DFT results

When hexagonal Li₂MgPb (P6₃/mmc) is calculated with SevenNet-0 (machine-learned potential), the volume per atom is 22.5 Å3/atom. In the lab, Li2MgPb (Fm-3m) shows a volume of 19.49 Å³/atom (diffraction).
We ran GGA-PBEsol on tetragonal TaNbSe₅ (I4mm) and found that its volume per atom is 38.9 Å3/atom.
When MnFePt3Ni3 (P4mm) is calculated with r²SCAN, the net magnetic moment μ is 1.29 μB/atom.
We ran optB88-vdW on GeSi6C7 (R3m) and found that its DOS near EF (about ±0.4 eV) is 0.195 states/eV per atom.
When orthorhombic Ti₂SiGe (Pmmm) (at p = 15 GPa) is calculated with GGA-PBE, the lattice parameter along the a axis is 3.574 angstrom, the lattice parameter b is 3.731 angstrom, the c is 4.181 angstrom, the theoretical density is 5.851 g/cm³, the average nearest-neighbor distance ⟨dNN⟩ is 2.583 angstrom and the shortest Si nearest-neighbour distance is 2.583 angstrom.
We ran r²SCAN on zinc-blende GaSb (F-43m) and found that its theoretical density is 5.506 g/cm³, its average nearest-neighbor distance ⟨dNN⟩ is 2.657 angstrom, its lattice parameter along the a axis is 6.136 angstrom and its mean bond length between the Sb site and its 4 nearest neighbours is 2.657 angstrom. In experiments on it, the density is 5.61 g/cm³ (cubic) and a = 6.096 Å (zincblende, 300 K).
When monoclinic Al₄Te₂SeS (Pm) is calculated with LDA (remark: doubtful: it includes the strain energy of another functional's geometry), the E_f is -0.54 eV per atom.
When CdZnTe2 (P3m1) is calculated with r²SCAN, the volume per atom is 31.8 Å3/atom.
When LaYAl2O6 (I-42m) (at 3 GPa) is calculated with GGA-PBEsol, the conduction-band effective mass is 0.62 mₑ.
When Fe2PtPd (Pmmm) is calculated with RPBE, the net magnetic moment μ is 1.71 μB/atom.
When argutite (GeO₂) ((110) plane strained biaxially by +2.25%, remaining dimensions unchanged) is calculated with GGA-PBE, the average nearest-neighbor distance ⟨dNN⟩ is 1.929 angstrom, the shortest O nearest-neighbour distance is 1.921 angstrom and the distance from O to its farthest first-shell neighbor is 2.004 angstrom.
We ran HSE06@PBE on tetragonal BAlN₂ (P4̄m2) (-1% equibiaxial strain in (001)) and found that its calculated minimum direct band gap is 4.528 eV.
When rhombohedral GaInO₃ (R3̄) is calculated with MACE-MPA-0+D3(BJ) (machine-learned potential), the volume per atom is 11.3 Å3/atom. As measured, GaInO3 (P63/mmc) has a volume of 11.42 Å³/atom (diffraction).
When Hf5Si3 (P63/mcm) is calculated with optB86b-vdW (remark: doubtful: the average over energy may be far from the value at the Fermi level itself, and can even change the other way), the DOS near EF (about ±0.4 eV) is 0.481 states/eV per atom.
When monoclinic Ag₃CuAu₂Sn₂ (Pm) is calculated with PET-OMat-S (machine-learned potential), the volume per atom is 18.9 Å3/atom.
We ran PBE+D3(BJ) on Hf2VS6 (C2/m) (+3.6% biaxial strain in the (010) plane, other dimensions held) and found that its average nearest-neighbor distance ⟨dNN⟩ is 2.465 angstrom, its shortest V nearest-neighbour distance is 2.411 angstrom and its distance from V to its farthest first-shell neighbor is 2.430 angstrom.